Calculated properties

Task: estimate the DFT (r2SCAN) result for NaRb₂AsF₆ [Fm-3m].
Answer: density ρ 3.96 g/cm3, energy above the lowest-energy combination of other phases 47 meV per atom and cohesive energy 3.76 eV/atom

Q: What does DFT (r2SCAN) give for the (112) surface of YPaO4 [I41/amd]?
A: The E_vac − E_VBM is 6.60 eV.

Q: What does DFT (r2SCAN) give for Sc5O7 [P-1]?
A: The shear elastic modulus is 81 GPa and the elastic modulus is 204 GPa.

Q: What does hybrid DFT (HSE06) give for GaBeCuSe₃ [Cm]?
A: The calculated bandgap energy is 1.85 eV.

Task: estimate the DFT (r2SCAN) result for Zn₃Ni₅ [Cmmm].
Answer: magnetic moment per atom 0.14 Bohr magnetons per atom

Task: estimate the DFT (r2SCAN) result for BiRh₃Mg₃ [R-3m].
Answer: density ρ 7.92 g/cm3, energy above the lowest-energy combination of other phases 41 meV per atom, cohesive energy 3.81 eV/atom and N(E_F) 0.49 per eV per atom

Task: estimate the r2SCAN+rVV10 result for GaCa₃As₃ [Pnma].
Answer: cell volume per atom 24.2 Å3/atom

Q: What does DFT (r2SCAN) give for MgBeS2 [I-42d]?
A: The magnetic moment per atom is 0.00 Bohr magnetons per atom.

Q: What does r2SCAN+rVV10 give for chalcopyrite AlAgS₂?
A: The density ρ is 3.94 g/cm3 and the cohesive energy is 4.17 eV/atom.
Experiment gives it a density of 3.94 g/cm³ (chalcopyrite).

Q: What does r2SCAN+rVV10 give for the (1 0 0) surface of NaAsS₂ [P2₁/c]?
A: The surface energy per unit area is 0.27 J/m^2.

Task: estimate the r2SCAN+rVV10 result for Ge₂As₂Te₅ [P-3m1].
Answer: magnetic moment per atom 0.00 Bohr magnetons per atom

Task: estimate the r2SCAN+rVV10 result for In₄Te₃ [Pnnm].
Answer: cell volume per atom 32.1 Å3/atom
In experiments on In4Te3 (Pnnm), the volume is 31.62 Å³/atom (diffraction).